Simulation summary

When Lu3Sb5O12 (I-43m) is calculated with r2SCAN meta-GGA, the shear modulus is 48 GPa and the Young's modulus (Y) is 120 GPa.
When the La4N3F (201) surface (Cmmm) is calculated with r2SCAN meta-GGA, the E_vac − EF is 2.07 eV.
We ran r2SCAN meta-GGA on ordered Hg0.2Cd0.8S (I-4m2) and found that its average volume per atom is 25.5 A^3/atom.
We ran r2SCAN meta-GGA on L12 Ti3Al and found that its shear modulus is 67 GPa and its Young's modulus (Y) is 168 GPa. In experiments on Ti3Al (P63/mmc), the shear modulus is 59 GPa. In experiments on Ti3Al (α2, P63/mmc), the Young's modulus is 145 GPa.
We ran r2SCAN meta-GGA on the In2TeO6 (10-11) surface (P321) (remark: may be polar) and found that its surface energy σ is 1.34 J m-2.
When NaMgBO3 (C2/c) is calculated with HSE06 hybrid DFT, the computed direct band gap is 5.81 eV.
We ran r2SCAN meta-GGA on Ho3N2 (R-3m) (NSP calculation) and found that its average volume per atom is 17.9 A^3/atom.
When Fe5Ni7 (P4/mmm) (double counting: fixed, bands: r2scan, kelvin: 600) is calculated with r²SCAN+DMFT at 600 K with a fixed double counting, paramagnetic, with an assumed rate for phonons, the DMFT-calculated specific electrical resistance at 600 K is 84 μΩ-cm and the DMFT Seebeck coefficient at 600 K is 5.7 μV/K.
When Mn3Si (Fm-3m) is calculated with r2SCAN meta-GGA, the largest atom-resolved magnetic moment is 3.09 μB, the Js is 0.26 T, the absolute spin polarisation at the Fermi level is 100 % and the energy of the lowest non-ferromagnetic order relative to the ferromagnetic state is -123 meV per magnetic atom. When it is measured, the ordered moment is 1.72 μB (single crystal, for Mn, single-crystal neutron diffraction).
When LaCoN3 (P4bm) (NSP calculation) is calculated with r2SCAN meta-GGA, the average volume per atom is 12.0 A^3/atom.
We ran r2SCAN meta-GGA on LiSc5In3 (P63/mcm) and found that its calculated density is 4.70 g/cm^3, its decomposition energy ΔEd (compound minus competing phases) is 10 meV/atom, its cohesive energy is 3.66 eV atom⁻¹ and its density of states at the Fermi level is 0.55 per eV per atom.
We ran HSE06 hybrid DFT on MgCr2V2Se8 (Imm2) and found that its computed direct band gap is 0.58 eV.
When BaYbCo4O7 (Cc) is calculated with r²SCAN+U+rVV10, the average volume per atom is 13.3 A^3/atom. Measurements on BaYbCo4O7 (P31c) find a volume of 13.37 Å³/atom (diffraction).
When Cu2HgSnTe3S (Cm) is calculated with r2SCAN meta-GGA, the calculated density is 6.42 g/cm^3, the decomposition energy ΔEd (compound minus competing phases) is 35 meV/atom, the cohesive energy is 2.88 eV atom⁻¹ and the density of states at the Fermi level is 0.02 per eV per atom.
When FeTi2O2(PO4)2 (P21/c) (element: Fe) is calculated with PBEsol+U+V, the mean linear-response U is 7.62 eV, the linear-response inter-site V averaged over the ligands is 1.07 eV and the d-projected weight at the valence-band maximum (VBM) within PBEsol+U+V is 16 %.
When MnV2O5 (Cmcm) is calculated with Meep, on r²SCAN with the gap of HSE06, the wire-grid polarisation extinction ratio for 248 nm light is 11.7 dB and the WGP transmission T (λ = 248 nm) is 66 %.
We ran r2SCAN meta-GGA on Ta4Co2N (Fd-3m) and found that its total magnetic moment per atom is 0.43 μB per atom.
We ran HSE06+D3 on MgZnTeSe (R3m) and found that its computed energy band gap is 2.66 eV.
We ran phonons alone in r²SCAN, at 300 K on YCu2Ge2 (I4/mmm) and found that its electron λ_mfp (300 K, r2SCAN, any SOC correction applied) is 13.9 nm and its intrinsic (phonon-limited) resistivity ρe-ph at room temperature (r²SCAN plus SOC correction, if any) is 14.08 μΩ-cm.
When GaAlAsP (R3m) is calculated with HSE06+D3, the formation energy from the elements is -0.52 eV atom⁻¹.
When the MgHgSi2P4 (101) surface (I-4) is calculated with r2SCAN meta-GGA, the surface energy σ is 0.85 J m-2.
When CuFe2Ti3(PO4)6 (P1) is calculated with r²SCAN+U (remark: the magnetic order is undecided), the total magnetic moment per atom is 0.19 μB per atom.
We ran r2SCAN meta-GGA on the BaAlGeF (001) surface (P4/nmm) and found that its surface energy σ is 0.83 J m-2.
When Li4MnGeO6 (C2) is calculated with r²SCAN+U, the computed direct band gap is 3.27 eV.